{"formula": "Ru₂RhAl₃", "sg": "P3̄m1, no. 164", "xc": "GGA-PBE", "volume per atom [Å3/atom]": 14}
{"formula": "Hf₃TaC₄", "sg": "R3̄m, no. 166", "xc": "GGA-PBE", "volume per atom [Å3/atom]": 12}
{"formula": "SnMgO₂", "sg": "P4mm, no. 99", "case": "4 GPa", "xc": "rev-vdW-DF2", "volume per atom [Å3/atom]": 15}
{"formula": "ferroelectric orthorhombic zirconium oxide", "xc": "PET-OMAD-S (machine-learned potential)", "volume per atom [Å3/atom]": 11, "measured": "volume 11.28 Å³/atom (diffraction)"}
{"formula": "GaAl₄P₅", "sg": "I4̄m2, no. 119", "case": "biaxially strained by +1% in the (001) plane", "xc": "AM05", "volume per atom [Å3/atom]": 21}
{"formula": "CdPbSSe", "sg": "R3m, no. 160", "case": "biaxially strained by -0.8% in the (0001) plane", "xc": "GGA-PBE", "volume per atom [Å3/atom]": 25}
{"formula": "rock-salt KBr", "sg": "Fm-3m", "xc": "LDA", "volume per atom [Å3/atom]": 32, "measured": "volume 35.69 Å³/atom (diffraction)"}
{"formula": "La2AlFeO6", "sg": "P4/mmm", "xc": "PET-OMat-S (machine-learned potential)", "volume per atom [Å3/atom]": 11}